DFT results

r2SCAN+rVV10 predicts that BiInSe3 in P21/m has a mean atomic volume of 27.9 Å^3/atom.
r²SCAN predicts that Pd8In2As in P4/mmm has a mean atomic volume of 16.1 Å^3/atom.
r²SCAN predicts that pyrochlore Lu2V2O7 has a mean atomic volume of 11.0 Å^3/atom.
r²SCAN predicts that BaZrTe3 in Pnma has a mean atomic volume of 34.4 Å^3/atom.
Experimentally, Cd2Mn3O8 (C2/m) has a volume of 11.22 Å³/atom (diffraction). r2SCAN+U gives Cd2Mn3O8 in C2/m a mean atomic volume of 11.3 Å^3/atom.
As measured, CaMoO4 (I41/a) has a volume of 12.99 Å³/atom (298 K, diffraction). r2SCAN+rVV10 gives scheelite-type CaMoO4 in I41/a a mean atomic volume of 12.8 Å^3/atom.
r2SCAN+U gives LiCu4FeO8 in F-43m a mean atomic volume of 9.9 Å^3/atom.
r²SCAN predicts that brownmillerite-type C2A has a mean atomic volume of 11.3 Å^3/atom.
r²SCAN gives MnCo4Ga5 in P4/mmm a mean atomic volume of 12.1 Å^3/atom.
r2SCAN+U gives La5V2O12 in C2 a mean atomic volume of 15.1 Å^3/atom.
r2SCAN+U predicts that Ba3SrMo4O16 in P-4 has a mean atomic volume of 16.2 Å^3/atom.
optB86b-vdW gives Sr2Al in C2/m a mean atomic volume of 40.6 Å^3/atom.
Experiment gives Sr5Ge3 (I4/mcm) a volume of 32.61 Å³/atom (298 K, diffraction). r²SCAN predicts that Sr5Ge3 in I4/mcm has a mean atomic volume of 32.9 Å^3/atom.
r²SCAN gives V2AlC MAX phase in P63/mmc a mean atomic volume of 11.9 Å^3/atom.
r²SCAN predicts that Zn3BeO4 in I-42m has a mean atomic volume of 10.3 Å^3/atom.
Experimentally, SrTm2O4 (Pnma) has a volume of 14.26 Å³/atom (diffraction). r²SCAN predicts that SrTm2O4 in Pnma has a mean atomic volume of 14.0 Å^3/atom.
r²SCAN gives Sc3SiS2 in Immm a mean atomic volume of 18.7 Å^3/atom.
r2SCAN+rVV10 gives YScO3 in Pnma a mean atomic volume of 12.2 Å^3/atom.
r²SCAN gives Ti5VCo4 in P4/mmm a mean atomic volume of 13.7 Å^3/atom.
Experiment gives MgTe (P63mc) a volume of 32.42 Å³/atom (diffraction). r²SCAN predicts that wurtzite magnesium telluride has a mean atomic volume of 33.8 Å^3/atom.
HSE06 gives Ba6CeO8 in Fm-3m a mean atomic volume of 21.5 Å^3/atom.
r²SCAN gives HfTaN in P3m1 a mean atomic volume of 14.3 Å^3/atom.
r²SCAN gives Ti6O2N in P-31m a mean atomic volume of 12.1 Å^3/atom.
r²SCAN gives Hf2NbAl in Cmcm a mean atomic volume of 19.3 Å^3/atom.
r²SCAN predicts that Th5GeAs4 in Immm has a mean atomic volume of 27.4 Å^3/atom.
r²SCAN gives Zr4Co2In4Sn in P2/m a mean atomic volume of 20.3 Å^3/atom.
rev-vdW-DF2 gives Zr3Te2S4 in P3m1 a mean atomic volume of 24.9 Å^3/atom.
Experiment gives CeAg2Si2 (I4/mmm) a volume of 19.19 Å³/atom (diffraction). r²SCAN gives CeAg2Si2 in I4/mmm a mean atomic volume of 19.3 Å^3/atom.
PBEsol gives L12 Ni3Ge in Pm-3m a mean atomic volume of 10.9 Å^3/atom.
r2SCAN+rVV10 gives Tl5Sb10As3S22 in P1 a mean atomic volume of 26.0 Å^3/atom.
r2SCAN+rVV10 predicts that Na2Mg5In3 in I4/mmm has a mean atomic volume of 25.3 Å^3/atom.
As measured, KPd2O3 (R-3m) has a volume of 16.66 Å³/atom (293 K, diffraction). r²SCAN predicts that KPd2O3 in R-3m has a mean atomic volume of 16.6 Å^3/atom.